Simulation summary

RuIr in P-6m2; MACE-MPA-0 (machine-learned potential); ΔE$_f$ -0.03 eV/atom
TiO$_2$-B; PBEsol (remark: doubtful: it includes the strain energy of another functional's geometry); ΔE$_f$ -3.14 eV/atom [experiment: TiO2 (phase not stated): formation enthalpy -939.7 kJ/mol (298.15 K)]
InAlO$_3$ in R3c, #161; RPBE (remark: doubtful: it includes the strain energy of another functional's geometry); ΔE$_f$ -1.99 eV/atom
HfAl in P$\bar{6}$m2, #187; RPBE (remark: doubtful: it includes the strain energy of another functional's geometry); ΔE$_f$ -0.19 eV/atom [experiment: HfAl (Cmcm): formation enthalpy -79.79 kJ/mol (direct synthesis calorimetry)]
Na2Bi2Se3S in Imm2; SevenNet-l3i5 (machine-learned potential); ΔE$_f$ -0.71 eV/atom
Ta$_2$CSe in Imm2, #44; PET-OMat-S (machine-learned potential); ΔE$_f$ -0.31 eV/atom
orthorhombic WTa2CN2 in Amm2, #38; PBEsol; ΔE$_f$ -0.91 eV/atom
chalcopyrite CuBSe$_2$; MS2 (remark: doubtful: it includes the strain energy of another functional's geometry); ΔE$_f$ -0.11 eV/atom
InGaSbBi in R3m; optB88-vdW (remark: doubtful: it includes the strain energy of another functional's geometry); ΔE$_f$ 0.01 eV/atom
W$_2$MoGe$_2$Si$_4$ in Fmm2, #42; rev-vdW-DF2 (remark: doubtful: it includes the strain energy of another functional's geometry); ΔE$_f$ -0.14 eV/atom
RuPd$_2$NiGe$_2$ in P4/nmm, #129; PBEsol; ΔE$_f$ -0.30 eV/atom
ZrNb$_3$B$_8$ in P6/mmm, #191; PET-MAD-S 1.6 (machine-learned potential); ΔE$_f$ -0.86 eV/atom
Ti$_4$CN in C2/m, #12; LDA (remark: doubtful: it includes the strain energy of another functional's geometry); ΔE$_f$ -1.15 eV/atom
SnTiO$_4$ in Pmmm, #47; PW91 (remark: doubtful: it includes the strain energy of another functional's geometry); ΔE$_f$ -2.33 eV/atom
BaCeO$_2$F$_2$ in R3m, #160; SevenNet-l3i5 (machine-learned potential); ΔE$_f$ -3.51 eV/atom
CoNiSi$_4$ in R$\bar{3}$m, #166; PBEsol; ΔE$_f$ -0.54 eV/atom
BiSbSeTe$_2$ in C2/m, #12, freestanding sheet, 1 ML; PBE+D3(BJ); ΔE$_f$ -0.16 eV/atom
Ca$_2$CuO$_2$Br$_2$ in I4/mmm, #139, freestanding sheet, 1 ML; RPBE (remark: doubtful: it includes the strain energy of another functional's geometry); ΔE$_f$ -1.79 eV/atom
ordered Ta$_{0.5}$Nb$_{1.5}$Se$_8$I in I222, #23; PBEsol; ΔE$_f$ -0.60 eV/atom
ordered Mg$_{0.75}$Zn$_{0.25}$S$_{0.75}$Te$_{0.25}$ in Amm2, #38; PBE; ΔE$_f$ -1.12 eV/atom
trigonal SbI$_3$, freestanding sheet, 1 ML; PBE+D3(BJ); ΔE$_f$ -0.59 eV/atom
CaInAl$_2$As in P3m1, #156; PBE; ΔE$_f$ -0.25 eV/atom
ε-FeSi in P2$_1$3, #198; PBE (remark: doubtful: it includes the strain energy of another functional's geometry); ΔE$_f$ -0.42 eV/atom [experiment: formation enthalpy -19.2 kcal/mol (298 K, listed as formation energy)]
SrTaNO2 in Pmc21; MACE-MPA-0 (machine-learned potential); ΔE$_f$ -2.53 eV/atom